Simulation summary

GGA-PBE predicts that KNbO3 (Pm-3m) (on the lattice of RbNbO3) (remark: doubtful) has an electron effective mass of 0.40 m_e.

GGA-PBE gives SnSiO4 (P21) (+1.5% uniaxial strain along [001], other dimensions held) (remark: doubtful) a hole mass (harmonic mean over directions) of 4.536 m_e.

BLYP+U predicts that Li2CoMn3O8 (R3m) (-1% biaxial strain in the (0001) plane) has a largest spin moment on one atom of 2.949 μB.

GGA-PBEsol predicts that a 2D sheet of SnSSe (remark: doubtful) has an electron effective mass of 0.33 m_e.

rSCAN predicts that InGaS2 (P-6m2) has an electron effective mass of 0.18 m_e.

GGA-PBEsol gives NbReS2Se2 (P-6m2) a magnetic moment of 0.05 μB/atom.

PW91 predicts that AuIn (Cmmm) (at 4.5 GPa) has a density of states within about 0.2 eV of the Fermi level of 0.261 states/eV per atom and a mean Fermi velocity of 13.16 10⁵ m/s.

In experiments on Au (Fm-3m), the C44 is 42 GPa (fcc, 298 K), the Poisson's ratio is 0.44 (293 K), the longitudinal speed of sound is 3.24 km/s (polycrystal, 295 K), the transverse speed of sound is 1200 m/s, or 1.2 km/s (293 K, hard drawn) and the Debye temperature is 164 K (calorimetric, low temperature). TPSS gives Au (Fm-3m) an elastic constant C44 of 41.17 GPa, a Poisson's ratio (Hill average) of 0.427, a longitudinal speed of sound in a polycrystal of 3.375 km/s, a transverse speed of sound in a polycrystal of 1.205 km/s and an elastic Debye temperature of 157.1 K.

DFT-LDA gives Ti2TaMoSi4 (Pmm2) (+1.5% biaxial strain in the (001) plane) a density of states within about 0.2 eV of the Fermi level of 0.507 states/eV per atom.

In the lab, CoS2 (cattierite, Pa-3) at ambient pressure shows a density of 4.82 g/cm³ (298 K, X-ray cell volume). In the lab, CoS2 (pyrite, Pa-3) at ambient pressure shows a = 5.535 Å. GGA-PBEsol gives CoS2 (Pa-3) (at 1.5 GPa) a lattice constant a of 5.377 Å, a density of 5.257 g/cm³, a mean distance to the nearest neighbour of 2.207 Å, a shortest distance from Co to its first shell of neighbours of 2.242 Å, a longest distance from Co to its first shell of neighbours of 2.242 Å and a change in volume of -1.115 %.

GGA-PBEsol predicts that a sheet of HSnPO3 (+2.25% uniaxial strain in its plane, at right angles to a shortest lattice vector) has an ionization potential of 6.07 eV.

DFT-LDA predicts that In2Al2N3P (Pmm2) (on the lattice of Ga2Al2N3P) has a mean distance to the nearest neighbour of 1.940 Å and a mean distance from the In site to its 4 nearest neighbours of 2.125 Å.